Calculated properties

With PET-OMAD-S (machine-learned potential), we obtain for Pb2Zn2Se3Te [No. 6] an E_form of -0.46 eV per atom.

Calculations on VW [Cmmm] (+2% biaxial strain in the (001) plane) with DFT-r2SCAN yield a density of states at the Fermi level of 0.884 states/eV per atom and a Fermi-surface average of vF of 5.040 10⁵ m/s.

With DFT-PBE, we obtain for NbV3O8 [No. 65] (+4.5% shear deformation between [001] and [100]) an average distance from each atom to its closest neighbor of 1.942 angstrom, a minimum first-shell distance around V of 1.902 angstrom and a distance from V to its farthest first-shell neighbor of 2.030 angstrom.

With PBE+U, we obtain for MgCuVF6 [No. 163] a mean atomic volume of 12.0 A^3/atom.

Calculations on IrPt2NiSi4 [No. 6] with SevenNet-0 (machine-learned potential) yield a K0 of 155 GPa.

With DFT-PBE, we obtain for PbSnCS [No. 160] a calculated energy band gap of 0.00 eV.

In the lab, unstrained CrSi2 (C40 type, P6222) shows a = 4.431 Å (298 K). In the lab, unstrained CrSi2 (hexagonal, P6222) shows a density of 4980 kg/m³. Calculations on hexagonal chromium disilicide (uniaxial strain ε = +1.2% along [0001]) with DFT-PBEsol yield a lattice parameter along the a axis of 4.355 angstrom, a unit cell dimension c of 6.391 angstrom, a mass per unit volume of 5.133 g/cm^3, an average distance from each atom to its closest neighbor of 2.473 angstrom, a minimum first-shell distance around Si of 2.472 angstrom and a distance from Si to its farthest first-shell neighbor of 2.517 angstrom.

Calculations on Pb3ZrTi2O9 [No. 99] ((001) in-plane biaxial strain of +1.5%, no out-of-plane cell relaxation) with DFT-PBE yield a calculated energy band gap of 1.86 eV.

With GFN1-xTB (tight binding), we obtain for 4H-germanium carbide (biaxial ε∥ = -2%, (0001) plane) (remark: without LO-TO splitting) an ω_max(Γ) of 699 1/cm.

With DFT-PBEsol, we obtain for Li2Br3 [No. 167] a mean density of states in a window of roughly ±0.2 eV centred on EF of 1.031 states/eV per atom.

Experimentally, unstrained CuAlO2 (delafossite 3R, R-3m) has a hole mass of 0.9 m_e (single crystal, in the basal plane, 300 K, ARPES). Calculations on delafossite copper aluminum oxide [No. 166] (biaxial ε∥ = +1.6%, (0001) plane) with WC (remark: doubtful) yield a reciprocal of the direction-averaged inverse hole effective mass of 1.883 m_e.

Calculations on cesium hexafluoronickelate(IV) [No. 225] with DFT-PBE yield an E_form of -2.23 eV per atom.

Calculations on YSc2N3 [Immm] with DFT-PBEsol yield a lattice parameter along the a axis of 3.250 angstrom, a cell parameter along the b axis of 4.628 angstrom, a unit cell dimension c of 9.775 angstrom, a mass per unit volume of 4.988 g/cm^3 and an average distance from each atom to its closest neighbor of 2.257 angstrom.

In experiments on unstrained Na2Si2O5 (P21/c), the volume is 13.64 Å³/atom (diffraction). Calculations on sodium disilicate [No. 123] (biaxial ε∥ = +1%, (100) plane) with DFT-r2SCAN yield a mean atomic volume of 9.5 A^3/atom.

As measured, ZrSSe (P-3m1) has a band gap of 1.46 eV (single crystal, n-type, approximate). With SCAN, we obtain for ZrSSe [No. 164] a calculated energy band gap of 0.33 eV.

With DFT-r2SCAN, we obtain for LaWSb3 [No. 57] a mean density of states in a window of roughly ±0.4 eV centred on EF of 0.482 states/eV per atom.

With PET-MAD-S 1.6 (machine-learned potential), we obtain for Si3C2Ge [P3m1] an E_form of 0.08 eV per atom.

Calculations on YIn2AlN4 [No. 6] with PET-OMAD-S (machine-learned potential) (remark: without LO-TO splitting) yield an ω_max(Γ) of 683 1/cm.

With PBE+D3(BJ), we obtain for BiNbTe4 [No. 31] an E_form of -0.18 eV per atom.

Calculations on PdNiGe2 [Pmn21] (+1.5% biaxial strain in the (001) plane) with PET-OMat-S (machine-learned potential) yield a mean atomic volume of 15.4 A^3/atom.

Calculations on ZrTa3Si4 [No. 25] with DFT-PBE yield a mass per unit volume of 9.324 g/cm^3, an average distance from each atom to its closest neighbor of 2.660 angstrom, a lattice parameter along the a axis of 3.439 angstrom, a cell parameter along the b axis of 7.897 angstrom, a unit cell dimension c of 4.894 angstrom and an average first-shell bond length around the Ta site of 2.881 angstrom.

Calculations on Pb3GeSe4 [No. 123] with DFT (LDA) (remark: doubtful: it includes the strain energy of another functional's geometry) yield an E_form of -0.39 eV per atom.

With MACE-MPA-0 (machine-learned potential), we obtain for Ba2ZrSnO6 [Fm-3m] a mean atomic volume of 15.0 A^3/atom.

With DFT-r2SCAN, we obtain for Ni2AuIn3 [No. 65] a mean atomic volume of 18.7 A^3/atom.

With DFT-PBE, we obtain for ordered Ta0.5Nb0.5W [No. 10] (uniaxial strain ε = -1.5% along [010]) a lattice parameter along the a axis of 2.827 angstrom, a cell parameter along the b axis of 4.502 angstrom, a unit cell dimension c of 5.393 angstrom, a mass per unit volume of 15.74 g/cm^3, an average distance from each atom to its closest neighbor of 2.774 angstrom and a minimum first-shell distance around Ta of 2.779 angstrom.

With DFT-PBE, we obtain for half-Heusler MgCuSb [No. 216] a mean density of states in a window of roughly ±0.2 eV centred on EF of 0.155 states/eV per atom, a Fermi-surface average of vF of 6.652 10⁵ m/s, a Voigt–Reuss–Hill shear modulus of 36.07 GPa, a VRH Young's modulus of 91.71 GPa, an elastic tensor component C11 of 102.8 GPa and an elastic tensor component C12 of 48.96 GPa.

With DFT-PBE, we obtain for Pb2HfTiO6 [No. 160] (remark: doubtful: it includes the strain energy of another functional's geometry) an E_form of -2.44 eV per atom.

Calculations on MgZnSe2 [P3m1] with SevenNet-0 (machine-learned potential) yield an E_form of -0.97 eV per atom.

Calculations on a freestanding sheet of BiVBr6 (ε = +3% along the shortest lattice translation, zero transverse strain) with DFT-PBE yield an electron affinity χ of 5.76 eV.

Calculations on Pb2TiAsO6 [No. 225] (at 4 GPa) with LAK yield a mean density of states in a window of roughly ±0.2 eV centred on EF of 0.143 states/eV per atom.

Calculations on YGaAl4N6 [No. 8] ((100) in-plane biaxial strain of +4.5%, no out-of-plane cell relaxation) with DFT-PBE yield a reciprocal of the direction-averaged inverse hole effective mass of 1.589 m_e.

With DFT-r2SCAN, we obtain for Ga4P2AsSb [No. 8] a Voigt–Reuss–Hill shear modulus of 47.38 GPa, a VRH Young's modulus of 116.7 GPa, a Poisson's ratio νH in the Hill approximation of 0.231, an empirically estimated Vickers hardness of 7.155 GPa and a longitudinal acoustic velocity (polycrystalline average) of 5.270 km/s.